DFT results

1. Na1 O3 Sb1 in P2/m, #10: r2SCAN V/N 12.7 Å³ per atom; vs measured: Na1 O3 Sb1 (R-3): volume 12.92 Å³/atom (diffraction)
2. KGaH4 in Pnma: r2SCAN V/N 14.8 Å³ per atom; vs measured: volume 15.26 Å³/atom (diffraction)
3. As1 Li1 Os1 in P4/nmm, #129: r2SCAN+rVV10 V/N 16.3 Å³ per atom
4. Mg2 Pd1 Rh1 in Fm-3m, #225: r2SCAN V/N 15.1 Å³ per atom
5. Ba2 Nb1 O5 S1 Ti1 in P4mm, #99: r2SCAN V/N 15.4 Å³ per atom
6. cryolite-type Na3LuF6: r2SCAN V/N 13.7 Å³ per atom
7. Br2 Pb1 in C2/m, #12: r2SCAN+rVV10 V/N 32.3 Å³ per atom; vs measured: Br2 Pb1 (Pnma): volume 30.32 Å³/atom (diffraction)
8. Cd3 Cl6 S8 Ti4 in C2/m, #12: r2SCAN+D4 V/N 21.9 Å³ per atom
9. Ge3 Sc2 Y3 in P63/mcm, #193: PBE V/N 23.1 Å³ per atom
10. Li2LaAs2 in P-3m1: r2SCAN V/N 23.2 Å³ per atom
11. Nb2 O5 in Imm2, #44, no spin: r2SCAN V/N 14.8 Å³ per atom; vs measured: Nb2 O5 (C2/c): volume 11.91 Å³/atom (diffraction)
12. Sn1 Sr1 Zn1 in P63/mmc, #194: r2SCAN V/N 28.2 Å³ per atom
13. cubic Li3Bi in Fm-3m: HSE06 V/N 18.5 Å³ per atom
14. Hf1 Ir2 Mg1 in Fm-3m, #225: PBEsol V/N 15.8 Å³ per atom
15. O6 Rh1 Sr2 Ta1 in P21/c, #14: r2SCAN V/N 12.5 Å³ per atom
16. Nb1 Sc1 Sn1 in P63/mmc, #194: r2SCAN V/N 20.4 Å³ per atom
17. Ge1 Mn1 Te2 in Pm, #6: r2SCAN+rVV10 V/N 25.3 Å³ per atom
18. Os2 Pt1 Zr3 in P-3m1, #164: PBE V/N 18.1 Å³ per atom
19. In1 Te1 in C2/m, #12: r2SCAN+rVV10 V/N 32.2 Å³ per atom; vs measured: In1 Te1 (Fm-3m): volume 29.22 Å³/atom (diffraction)
20. KAlSe2 in I4/mcm: r2SCAN V/N 26.2 Å³ per atom
21. As1 Se1 Y1 in Pnma, #62: r2SCAN V/N 22.4 Å³ per atom
22. Br3 C1 Li7 in P6/mmm, #191: r2SCAN+rVV10 V/N 19.5 Å³ per atom
23. LiAc3AlS7 in P63: r2SCAN V/N 24.4 Å³ per atom
24. Na2InRhF8 in P-1: r2SCAN+rVV10 V/N 13.3 Å³ per atom
25. ZrAgSn in P63mc: r2SCAN V/N 20.7 Å³ per atom
26. Li2Cd3 in P4/mbm: r2SCAN V/N 19.2 Å³ per atom
27. Hg4TaCl6 in C2/m: r2SCAN+rVV10 V/N 26.2 Å³ per atom
28. K3 S4 Sb1 in I-43m, #217: r2SCAN V/N 29.1 Å³ per atom; vs measured: K3 S4 Sb1 (Cmc21): volume 29.12 Å³/atom (diffraction)
29. Ag1 Sb1 Sn2 Te4 in Cmmm, #65: r2SCAN+rVV10 V/N 29.6 Å³ per atom
30. 1T-TiS2: r2SCAN+D4 V/N 19.5 Å³ per atom; vs measured: volume 19.14 Å³/atom (diffraction)
31. Hg1 O3 Te1 in Pnma, #62: r2SCAN V/N 16.1 Å³ per atom
32. C1 Os2 Si1 Th1 in Cmcm, #63: r2SCAN V/N 15.9 Å³ per atom